DFT results

Cu12ZnAl2GeS16 [I-42m], (321) surface | DFT-r2SCAN (remark: perhaps lowered by a distortion) | surface energy γ 0.65 J/m2
Sc3Hf3Os4Ir2 [Pmm2] | DFT-r2SCAN | intraband plasma energy at the r2SCAN level 4.53 eV | electrical resistivity of a square nanowire 8 nm wide at room temperature (r2SCAN) 15.8 micro-ohm cm | electrical resistivity due to phonon scattering at 77 K, calculated with Ziman's formula and the r2SCAN functional 0.45 micro-ohm cm | τ_Drude(300 K) 82.4 fs | temperature coefficient of the phonon-limited resistivity at room temperature in r2SCAN 0.367 % per K | r2SCAN electrical resistivity anisotropy ratio (max/min) 1.29
C5 Ta9 [R3̄m, rhombohedral] | DFT-PBEsol | elastic shear modulus 152 GPa | modulus of elasticity 385 GPa
B10 Be1 C4 [C2, monoclinic] | r²SCAN+rVV10 | bulk elastic modulus 231 GPa
Au2 Ca1 Ga8 [I4/mmm, tetragonal] | DFT-PBEsol | bulk elastic modulus 73 GPa
N2 Sc1 Zr1(1 1 1) [P4/mmm, tetragonal] | DFT-r2SCAN | surface energy γ 1.79 J/m2
Bi1 Sb1 Te3 [C2/m, monoclinic] | DFT-HSE06 | computed direct band gap 1.05 eV
Ba1 Bi1 Hg1 K1 O6 [I4̄m2, tetragonal] | DFT-r2SCAN | density 7.34 g/cc | cohesive energy 3.47 eV/atom
C4 Hf3 Y1 [Pm3̄m, cubic] | DFT-r2SCAN | density 10.54 g/cc | E_compound − E_competing phases 162 meV atom⁻¹ | cohesive energy 7.51 eV/atom | density of states at the Fermi level 0.28 per eV per atom
Ca1 Co2 Ni1 O6 [Cmcm, orthorhombic] | DFT-r2SCAN | density 4.70 g/cc | E_compound − E_competing phases -21 meV atom⁻¹ | cohesive energy 5.02 eV/atom
Al1 O3 Sc1 [Pna2₁, orthorhombic] | DFT-r2SCAN | bulk elastic modulus 178 GPa [lab value: Al1 O3 Sc1 (Pnma): bulk modulus 218 GPa (isothermal equation of state from diffraction to 5.2 GPa)]
2H-MoSe₂ [P6₃/mmc, hexagonal] | r²SCAN+D4 | density 6.68 g/cc | E_compound − E_competing phases -235 meV atom⁻¹ [lab value: density 6.9 g/cm³ (2H)]
Cs4 Nb7 O42 Ti4 Tl1 Zr7 [P1, triclinic] | r²SCANh | low-frequency dielectric constant 16.2
AuSi2P3 [P3m1], (10-10) surface | DFT-r2SCAN | surface energy γ 0.40 J/m2
NbMo3N2 [P4mm] | DFT-PBEsol | mean atomic volume 11.9 Å3/atom
Al2 Ca5 P6 [Pbam, orthorhombic] | DFT-HSE06 | computed direct band gap 1.19 eV
Cu1 Mo1 O4 [C2/m, monoclinic] | r²SCAN+U | elastic shear modulus 29 GPa | modulus of elasticity 77 GPa
Ho2Mg3Ga6Al9 [R-3m] | DFT-r2SCAN | mean atomic volume 18.0 Å3/atom
Ge2 Li2 Mg1 O24 Sc4 Si6 [P1̄, triclinic] | DFT-HSE06 | computed E_gap 6.30 eV
Cu1 O6 Re2 [Immm, orthorhombic] | DFT-r2SCAN | formation enthalpy -1.47 eV/atom
Ir1 S6 Sc1 Y2(0 0 1) [P2₁/c, monoclinic] | DFT-r2SCAN | surface energy γ 0.80 J/m2
MoP [P-6m2] | DFT-r2SCAN | mean atomic volume 14.4 Å3/atom [lab value: volume 14.35 Å³/atom (diffraction)]
B8 Ba4 Br3 Ga2 Na1 O18 [P4₂nm, tetragonal] | DFT-r2SCAN | hydrostatic piezoelectric coefficient d_h 1.8 pC/N | minimum principal piezoelectric strain coefficient for a field along the polar axis -0.5 pC/N | maximum shear piezoelectric coefficient 3.0 pC/N | k²_max (thickness-shear mode) 0.5 %
PbGe5O12 [P-31m], (0001) surface | DFT-r2SCAN (remark: may be polar) | surface energy γ 1.70 J/m2
B-Ta₂O₅ [C2/c, monoclinic], temperature: 300 | Boltzmann equation in PET-MAD, on a structure that the potential relaxed and DFT didn't | off-diagonal fraction κ_OD/κ_L at room temperature (phonon Boltzmann transport, MLFF) 5.00 % | four-phonon scattering fraction for heat-carrying phonons at room temperature (BTE, MLIP) 6.0 % | κ-weighted median phonon MFP (MLIP, BTE, 300 K) 22.5 nm | κ_lat (a axis, 300 K, MLIP-BTE) 5.44 W/m-K | κ_ph,b (300 K, MLIP + BTE) 7.09 W/m-K | lattice thermal conductivity along [001] at room temperature obtained by solving the BTE with MLIP force constants 9.63 W/m-K [lab value: Ta2O5 (phase not stated): thermal conductivity 0.2 W/(m K) (thin film coating, photothermal displacement)]
Al2Ti5N3 [R-3m] | DFT-r2SCAN | bulk elastic modulus 182 GPa
Mg1 Ni1 O2 [R3̄m, rhombohedral], temperature: 300, grain: 20 | r²SCAN+U | r2SCAN+U BTE 4ph share of heat-carrying phonon scattering at room temperature 6.0 % | thermal-conductivity-weighted median phonon mean free path Λ_50 at room temperature (Boltzmann transport, r2SCAN with Hubbard U) 44.0 nm
orthorhombic MgB₁₂C₂(0 1 0) | DFT-r2SCAN | surface energy γ 2.81 J/m2
As4 Nb1 O20 V3 [P4, tetragonal] | r²SCAN+rVV10 | density 4.44 g/cc | E_compound − E_competing phases 9 meV atom⁻¹ | cohesive energy 5.17 eV/atom
Cs2 Na1 Sb3 Sn3 [P3m1, trigonal] | r²SCAN+rVV10 | elastic shear modulus 15 GPa | modulus of elasticity 38 GPa
O4 Sn1 Zr1 [P4̄2₁m, tetragonal] | DFT-HSE06 | computed direct band gap 4.54 eV | computed electronic band gap E_g with SOC included 4.54 eV | density 6.11 g/cc | E_compound − E_competing phases 60 meV atom⁻¹
Ir2 Ru1 [P6₃/mmc, hexagonal] | r²SCAN+rVV10, with independent particles | extinction coefficient k of the film at 365 nm 4.30 | Re(ñ) of the film at 365 nm 2.20